PET-OMat-S (machine-learned potential) run on GaVCSn (space group P3m1) finished: ΔH_f = 0.44 eV per atom
RPBE run on titanium phosphide TiP (space group P6_3/mmc) (remark: doubtful: the average over energy may be far from the value at the Fermi level itself, and can even change the other way) finished: density of states within about 0.2 eV of the Fermi energy = 0.404 states/eV per atom
r2SCAN run on barium iron molybdenum oxide Ba3Fe2MoO9 (space group P6_3/mmc) finished: net spin moment = 0.00 μ_B/atom
PBEsol run on Mg3NiSi2O8 (space group Pmc2_1) finished: ρ = 3.662 g/cm³, average nearest-neighbor distance = 1.760 Å, lattice parameter a = 5.966 Å, b-axis lattice constant = 4.757 Å, cell length c = 10.09 Å, average nearest-neighbor distance at the 6-coordinate Ni site = 2.104 Å
LAK run on B2PN, freestanding sheet, uniaxially strained by +1.6% along a shortest lattice vector, transverse dimensions unchanged finished: hole conductivity effective mass (directional harmonic mean) = 0.306 m_e
r2SCAN run on tantalum arsenide TaAs (space group P6_3mc) finished: volume = 18.6 Å3/atom
r2SCAN run on FeCoPtNi (space group Pmmm), +1.5% biaxial strain in the (001) plane finished: density of states within about 0.2 eV of the Fermi energy = 0.522 states/eV per atom, mean Fermi velocity ⟨v_F⟩ = 4.256 10⁵ m/s, spin polarisation near the Fermi level = -38.68 %, largest on-site spin moment = 3.212 Bohr magnetons
PBEsol run on NbS2Br2, freestanding sheet finished: in-plane ⟨Y_2D⟩ = 47.36 N/m
r2SCAN run on strontium hafnium iron oxide Sr2HfFeO6 (space group Fm-3m) (remark: doubtful) finished: density of states within about 0.2 eV of the Fermi energy = 0.401 states/eV per atom, spin polarisation near the Fermi level = -100 %
rSCAN run on Si5C2Ge2Sn (space group R3m) finished: density of states within about 0.2 eV of the Fermi energy = 0.207 states/eV per atom
PET-MAD-S 1.6 (machine-learned potential) run on intermetallic Au3CuSn4 (space group P2/m) finished: incompressibility = 81 GPa
PET-OMat-S (machine-learned potential) run on intermetallic Ni2Cu5 (space group C2/m), (001) plane strained biaxially by -3%, remaining dimensions unchanged finished: E_strained − E_unstrained = 26.16 meV/atom, average in-plane stress (tensile positive) = -13.39 GPa
PBEsol run on barium indium niobium oxide Ba2InNbO6 (space group P4/mmm), (001)-plane biaxial strain: +3% finished: E_strained − E_unstrained = 23.94 meV/atom, average in-plane stress (tensile positive) = 8.487 GPa
RPBE run on aluminum tantalum oxide AlTaO4 (space group P-4m2) (remark: doubtful: it includes the strain energy of another functional's geometry) finished: ΔH_f = -2.45 eV per atom
PBE run on intermetallic TiW (space group R3) finished: density of states within about 0.2 eV of the Fermi energy = 0.921 states/eV per atom
PET-OMat-S (machine-learned potential) run on intermetallic Ag4In (space group P-6m2) finished: volume = 19.2 Å3/atom
optB88-vdW run on InGa3SeS3 (space group P3m1), (0001) plane strained biaxially by +1.6%, remaining dimensions unchanged finished: theoretical minimum direct band gap = 0.535 eV
r2SCAN run on VW2Ge3Si3 (space group I4mm) finished: ΔH_f = -0.12 eV per atom
r2SCAN run on scandium lutetium aluminum oxide Sc2LuAlO6 (space group R3) (remark: doubtful) finished: hole conductivity effective mass (directional harmonic mean) = 2.972 m_e
MS2 run on LiBC (space group P6_3/mmc) finished: volume = 7.6 Å3/atom
B3LYP run on Hf2SSe3 (space group P3m1) finished: theoretical bandgap energy = 1.43 eV; vs lab value: Hf2SSe3 (alloy, P-3m1): band gap = 1.35 eV (300 K, optical absorption edge)
r2SCAN run on yttrium scandium indium nitride YSc2In2N5 (space group R-3m) finished: conduction-band effective mass = 0.62 m_e
r2SCAN+D3(BJ) run on HgZn3S2Se2 (space group Pmm2) finished: conduction-band effective mass = 0.12 m_e
HSE06 run on RuFeTe2Se2 (space group P2/m), +1.5% biaxial strain in the (100) plane, other dimensions held (remark: doubtful) finished: theoretical bandgap energy = 0.64 eV